C4H14MoN2S4 (P-1): calculated and measured properties

Volume
- calculated, r2SCAN+rVV10: 11.62 Å³/atom
- experiment: 11.95 Å³/atom (293 K, diffraction)